Simulation summary

rhombohedral Mg2AgB2 (space group R-3m, no. 166) | r2SCAN+rVV10 | G: 64 GPa | Young's modulus (Y): 158 GPa
rhombohedral K2WMo2ReO12 (space group R-3m, no. 166) | the Boltzmann equation for a metal (on r2SCAN's electron-phonon coupling, with PBEsol's spin-orbit correction) | conduction-electron mean free path at room temperature calculated with r2SCAN plus any correction for spin-orbit interaction: 9.7 nm | phonon contribution to the electrical resistivity at room temperature: 21.21 micro-ohm cm | line resistivity at 8 nm linewidth and 300 K (square cross-section, r2SCAN with any spin-orbit coupling correction): 40.6 micro-ohm cm | Drude relaxation time at room temperature (r2SCAN, with any spin-orbit correction): 14.1 fs | r2SCAN electrical resistivity anisotropy ratio (max/min, including any SOC correction): 1.35 | lowest principal value of ρe-ph at room temperature from r2SCAN with any correction for spin-orbit interaction: 19.36 micro-ohm cm
rhombohedral La6BiSe7 (space group R3, no. 146), (21-31) surface plane | r²SCAN | specific surface energy: 0.61 J m⁻²
hexagonal Ni3In2Ga (space group P-6m2, no. 187) | r²SCAN | density ρ: 8.26 g/cm^3 | formation energy ΔEcp relative to the most competing phases: 17 meV per atom | E_coh: 3.87 eV/atom | D(EF): 0.44 per eV per atom
orthorhombic Sc2OsB2 (space group Cmmm, no. 65) | r²SCAN | ΔHf: -0.65 eV/atom
orthorhombic GeSi7C8 (space group Pmm2, no. 25) | r²SCAN | ΔHf: -0.21 eV/atom
HfTiO4 (space group P2/c), (110) surface | r²SCAN (remark: perhaps lowered by a distortion) | specific surface energy: 1.42 J m⁻²
cubic Ba2CdTaO6 (space group Fm-3m, no. 225) | r2SCAN+D3 | incompressibility: 130 GPa
AsSe (space group Cmcm) | rev-vdW-DF2 | net magnetization: 0.00 μB/atom
paracostibite cobalt antimony sulfide, temperature: 300 | r²SCAN | r2SCAN Boltzmann-transport lattice thermal conductivity κl along the best-conducting direction at room temperature: 17.57 W/mK | κL (avg., isotopically pure, 300 K, r2SCAN-BTE): 15.62 W/mK | four-phonon scattering rate of heat-carrying phonons normalized to their total rate at room temperature (Boltzmann equation, r2SCAN functional): 2.0 % | phonon mean-free-path at a normalised accumulated thermal conductivity of 0.5 at room temperature (Peierls–Boltzmann equation, r²SCAN): 111.8 nm | r2SCAN-BTE κl ∥ a at room temperature: 15.89 W/mK | lattice thermal conductivity along the b axis at room temperature (BTE, r2SCAN): 17.57 W/mK [observed: thermal conductivity 7.86 W/(m K) (polycrystal, 98% dense, 300 K, laser flash with DSC heat capacity)]
cubic Li2BaBiF6 (space group Fm-3m, no. 225) | r²SCAN | G: 39 GPa | Young's modulus (Y): 101 GPa
triclinic Cs2Rb3KTa2O8 (space group P1, no. 1) | PBE0 (remark: without LO-TO splitting) | top zone-centre optical mode: 857 cm-1
tetragonal Ag2CuTaSe4 (space group P-42m, no. 111), gap: HSE06, wavelength: 198, period: 100, width: 30, height: 150 | Meep, on r2SCAN+rVV10 with the gap of HSE06 | wire-grid polarisation extinction ratio for 198 nm light: 31.0 dB | wire-grid transmission for the passed polarisation at 198 nm: 31 %
MgZn2-type DyRe2 | r²SCAN | volume: 18.5 Å³/atom
Na8PdGa (space group P4/nmm) | r2SCAN, from the optical spectrum | Drude plasma energy ħω_p: 4.80 eV
monoclinic niobium pentoxide (Nb2O5) (space group C2/m, no. 12) | HSE06 | ΔHf: -2.67 eV/atom [observed: Nb2O5 (phase not stated): formation enthalpy -462.96 kcal/mol (298 K)]